Computed values

6H-PbI2 by DD-r2SCANH => calculated minimum direct energy gap 3.494 eV [experimental value: PbI2 (P-3m1): band gap = 2.55 eV]
orthorhombic YGaAl2N4 [Pmm2] by HSE06 => calculated minimum direct energy gap 3.650 eV, orientationally averaged effective hole mass (harmonic average) 1.523 m_e, G_VRH 68.72 GPa, isotropic Young's modulus in the Voigt–Reuss–Hill (VRH) scheme 181.9 GPa, Hill-averaged Poisson ratio 0.324, longitudinal wave speed c_L in a polycrystal 7.617 km s⁻¹
cubic Mg6NPSb2 [Fm-3m] by HSE06 => calculated minimum direct energy gap 1.227 eV, orientationally averaged effective hole mass (harmonic average) 0.197 m_e
orthorhombic InGa6P7 [Imm2] by r2SCAN+D3(BJ)-ATM => calculated minimum direct energy gap 1.762 eV
wurtzite AlAs, -2.4% uniaxial strain along [0001] by EV93 => calculated minimum direct energy gap 1.846 eV [experimental value: unstrained AlAs (zincblende, F-43m): smallest direct gap = 3.14 eV (300 K, transmission)]
tetragonal Al2SiTe [I-42d] by LDA => calculated minimum direct energy gap 0.896 eV
rhombohedral WSTe [R3m], +2% biaxial strain in the (0001) plane, other dimensions held by r2SCAN+rVV10 => calculated minimum direct energy gap 1.418 eV
rhombohedral WS2 by HSE06+D3 => calculated minimum direct energy gap 2.428 eV [experimental value: smallest direct gap = 2.06 eV (3R, 77 K, A exciton transition energy, exciton binding not added)]
monoclinic In3GaP4 [Pm] by HSEsol+SOC => calculated minimum direct energy gap 1.318 eV [experimental value: In0.75Ga0.25P (P63mc): band gap = 1.6 eV (nanostructure, 10 K, photoluminescence assigned to band-to-band emission)]
SrAl2Si2O8 [P-3], on the lattice of BaAl2Si2O8 by HSE06 => calculated minimum direct energy gap 6.540 eV
orthorhombic RbMgAuTe2 [Cmme] by evGW0@r2SCAN => calculated minimum direct energy gap 3.482 eV
tetragonal CdAg2ZrS4 [I-4], on the lattice of CdAg2TiS4 by HSE06 => calculated minimum direct energy gap 3.063 eV
Ga3AlP4 [P-4m2] by N12 => calculated minimum direct energy gap 1.846 eV
Cu2CdSiS2Se2 [Fmm2] by mBEEF => calculated minimum direct energy gap 1.218 eV
orthorhombic Zn2SnO4 [Pbam] by HSE06 => calculated minimum direct energy gap 3.151 eV
tetragonal Rb2K2OBr2 [I4/mmm] by LDA (VWN) => calculated minimum direct energy gap 0.792 eV
trigonal K4SeSO6 [P3m1], -3% biaxial strain in the (0001) plane, other dimensions held by HISS => calculated minimum direct energy gap 6.601 eV
monoclinic Pb6S3SeTe2 [C2/m], +1.8% shear strain between [010] and [100] by r²SCAN => calculated minimum direct energy gap 0.796 eV
Rb3NbO4 [I4/mmm] by HSE06 => calculated minimum direct energy gap 1.038 eV
Hf4Au4InGa3 [P-43m], at 3 GPa by HSE06 => calculated minimum direct energy gap 0.769 eV
orthorhombic MgCd3S3Te [Pmn2_1] by r²SCAN => calculated minimum direct energy gap 1.908 eV
tetragonal InGaAl2N4 [I-42m], +1.2% biaxial strain in the (001) plane by HSE06 => calculated minimum direct energy gap 3.100 eV
monoclinic Cs2YSbTe4 [P2/m] by revPBE0 => calculated minimum direct energy gap 2.492 eV
trigonal PbCdSnS3 [P3m1] by CAM-B3LYP (remark: doubtful: it relaxed to a cell whose proportions differ from the given one's by over 8%) => calculated minimum direct energy gap 3.874 eV